Computed values

r2SCAN predicts that wurtz-stannite Cu2ZnSiS4 has a cell parameter a of 7.316 angstrom, a b of 6.412 angstrom and a lattice parameter c of 6.120 angstrom. Measurements on it find a = 7.437, b = 6.4, c = 6.139 Å (296 K, diffraction, on the paper's own axes).